Calculated properties

| formula | space group | case | expt. | theory | remark | result |
|---|---|---|---|---|---|---|
| GeSi7 | Cm | on the lattice of SnSi7 | - | PET-OMat-S (machine-learned potential) | without LO-TO splitting | highest optical phonon frequency at Γ 470 1/cm |
| monoclinic InLiMg₂Se₄ | Cm | - | - | PET-MAD-S 1.6 (machine-learned potential) | - | G_VRH 16.78 GPa; E_VRH 44.15 GPa; Poisson's ratio (Hill) 0.316; polycrystalline P-wave velocity 4.032 km s⁻¹; v_t (polycrystal) 2.092 km s⁻¹; Debye temperature Θ_D from the average sound velocity 234.3 K |
| rhombohedral InLiO₂ | R3m | - | - | DFT (r2SCAN) | - | average volume per atom 11.5 Å³/atom |
| trigonal C₆Si₅Ti | P3m1 | - | - | GFN1-xTB (tight binding) | - | electron band mass 1.44 m0 |
| trigonal Bi₂S₆Sr | P3̄1m | +1% strain applied along the [11̄00] axis | - | SevenNet-l3i5 (machine-learned potential) | without LO-TO splitting | highest optical phonon frequency at Γ 264 1/cm |
| rhombohedral AlLaPd₂ | R3̄m | - | - | SCAN+rVV10 | - | average volume per atom 20.5 Å³/atom |
| Sr2HfZrO6 | I4/m | - | - | mBEEF | - | formation enthalpy -3.64 eV per atom |
| monoclinic AuCl₂IKRb₃ | Pm | - | - | DFT-PBEsol | - | reciprocal of the direction-averaged inverse hole effective mass 1.790 m0; G_VRH 6.78 GPa; E_VRH 17.47 GPa; Γ-point frequency of the computational cell's topmost phonon branch 128.0 1/cm; mixing energy relative to Rb₄AuICl₂ and K₄AuICl₂ in the P2/m structure 1.035 meV atom⁻¹; Poisson's ratio (Hill) 0.288 |
| CaMg2Se3 | Immm | - | - | hybrid DFT (HSE06) | - | computed electronic band gap 3.13 eV |
| rhombohedral Al₂In₂N₅Sc | R3m | - | - | MACE-MPA-0 (machine-learned potential) | without LO-TO splitting | highest optical phonon frequency at Γ 757 1/cm |
| NbAs2 | C2/m | - | volume 18.01 Å³/atom (295 K, diffraction) | DFT (r2SCAN) | - | average volume per atom 18.2 Å³/atom |
| monoclinic Au₂F₈LiNa | C2/m | (001) plane strained biaxially by +1.2% | - | PBE0 | - | average volume per atom 15.0 Å³/atom |